First-principles data

| compound | space group | theory | average volume per atom [Å3/atom] | experiment |
|---|---|---|---|---|
| O6 Sc1 Te1 Tl1 | P321 | r2SCAN meta-GGA | 13 | - |
| Cd2Si3Se8 | P-4 | r2SCAN meta-GGA | 27 | - |
| Bi1 La1 Pb6 | Fm3̄m | r2SCAN meta-GGA | 31 | - |
| MgZnTa2Nb2O12 | Cm | r2SCAN meta-GGA | 11 | - |
| F6 Ga2 Hg1 | Fd3̄m | r2SCAN+rVV10 | 14 | - |
| F1 Ni2 O11 Re3 Ru1 | P1̄ | r2SCAN meta-GGA | 10 | - |
| β-Ge₃N₄ | - | HSE06 hybrid DFT | 12 | - |
| Ba4 O5 Ru1 | Immm | r2SCAN meta-GGA | 19 | - |
| Al8 In8 S9 Se7 | P1̄ | r2SCAN meta-GGA | 27 | - |
| B8 Cd1 Hg1 Nb1 Tl1 Zr4 | P3m1 | r2SCAN meta-GGA | 13 | - |
| O4 Te1 Zn1 | I4₁md | r2SCAN+rVV10 | 11 | - |
| Ba1 Bi2 Mg2 | P3̄m1 | r2SCAN meta-GGA | 34 | volume 33.63 Å³/atom (diffraction) |